Compound; Space group; System; Functional; Remark; Result; experiment
Ba2SnO3; P-3m1; -; DFT-r2SCAN; -; volume 21.2 Å³/atom; -
Sr8ON4; F-43m; -; DFT-HSE06; -; calculated band gap 0.85 eV; -
Ti5Fe2GaC5; P4/mmm; -; DFT-PBEsol; -; bulk modulus 224 GPa; -
ScTi4Co3Pd12; R3m; -; DFT-r2SCAN; the magnetic order is undecided; "largest atomic moment 1.62 μB; magnetisation 0.12 T; size of the spin polarisation at Fermi level 72 %; lead of parallel spins over the best other order 2 meV per magnetic atom"; -
Cu4VO4; C2/c; -; r²SCAN+U; -; "density 5.95 g/cm³; energy above competing phases 59 meV/atom"; -
PbCu6O8; Fm-3m; -; DFT-r2SCAN; -; net magnetic moment 0.00 μB/atom; -
AcAs; Pm-3m; -; r²SCAN+rVV10; -; "density 8.77 g/cm³; energy above competing phases 366 meV/atom; cohesive energy 4.86 eV/atom; states at Fermi level 0.17 per eV per atom"; -
Y2BiO5; P2_1/c; -; r²SCAN+rVV10; -; "density 6.75 g/cm³; energy above competing phases 1 meV/atom; cohesive energy 6.12 eV/atom"; -
Ti4Mn2C5As; P6_3/mmc; double counting: fixed, bands: r2scan, kelvin: 600; r²SCAN+DMFT at 600 K with a fixed double counting; -; magnetic ions' share of the states at the poorer edge of the gap by DMFT, taken as 0 if there is no gap or a wide band sets it 0.00 %; -
CsCl-type cesium iodide; Pm-3m; -; r²SCANh; -; volume 49.2 Å³/atom; volume = 47.62 Å³/atom (diffraction)
CuMgAlTe3; P3m1; -; r²SCAN+rVV10; -; formation energy -0.52 eV/atom; -
CaMg3Cd2Bi2Sb2; P2/m; -; DFT-r2SCAN; -; net magnetic moment 0.00 μB/atom; -
NbCoPd4; P4/nmm; -; DFT-r2SCAN; -; formation energy -0.25 eV/atom; -
Cd4O3Te; P-43m; -; DFT-r2SCAN; -; volume 19.9 Å³/atom; -
PmP2O6Br; P4_32_12; -; DFT-r2SCAN; -; volume 17.9 Å³/atom; -
SmScS2(10-14) slab; R-3m; -; DFT-r2SCAN; -; work function 2.50 eV; -
YInTe3; Cm; -; r²SCAN+rVV10; -; formation energy -1.01 eV/atom; -
Ag3AlGe2; Pmma; -; DFT-r2SCAN; -; formation energy 0.00 eV/atom; -
SrNiC; C2/m; -; DFT-r2SCAN; -; "density 4.75 g/cm³; energy above competing phases 48 meV/atom; cohesive energy 4.80 eV/atom; states at Fermi level 0.33 per eV per atom"; -
La6CoIn2(001) slab; I4/mmm; without spin polarization; DFT-r2SCAN; -; work function 2.81 eV; -
VNi5Si3; Pnma; -; DFT-r2SCAN; -; calculated band gap 0.00 eV; -
MoCr2Al8; C2/m; without spin polarization; DFT-r2SCAN; -; "shear modulus 106 GPa; Young's modulus 257 GPa"; -
Au2(O2)F6; P-31m; -; r²SCAN+rVV10; -; calculated band gap 0.38 eV; -
Li2PtCu; F-43m; -; DFT-r2SCAN; -; bulk modulus 90 GPa; -
Zn2Sc3S3; I4/mmm; -; a learned potential, on a structure that the potential relaxed and DFT didn't; -; "volume by a learned potential, on a structure that it relaxed and DFT didn't 17.44 Å³ per atom; formation energy by a learned potential, on a structure that it relaxed and DFT didn't -1.422 eV per atom; energy above rivals by a learned potential, on a structure that it relaxed and DFT didn't 162 meV per atom"; -
Ti2TcO6; C2/m; -; DFT-r2SCAN; -; formation energy -2.71 eV/atom; -
NbFeCoGa; F-43m; double counting: fixed, bands: r2scan, kelvin: 600; r²SCAN+DMFT at 600 K with a fixed double counting; -; magnetic ions' share of the states at the poorer edge of the gap by DMFT, taken as 0 if there is no gap or a wide band sets it 0.00 %; -
LiSrCuO2; Cm; without spin polarization; DFT-r2SCAN; -; volume 14.8 Å³/atom; -
Bi2NiS5; R-3m; -; r²SCAN+rVV10; -; net magnetic moment 0.00 μB/atom; -
Co7Pt2B; Cmcm; -; DFT-r2SCAN; -; net magnetic moment 1.34 μB/atom; -
Mn3ZrS5; C2/m; -; r²SCAN+rVV10; -; volume 17.8 Å³/atom; -
Ti3Te7; P2_1/m; -; r²SCAN+rVV10; -; volume 29.2 Å³/atom; -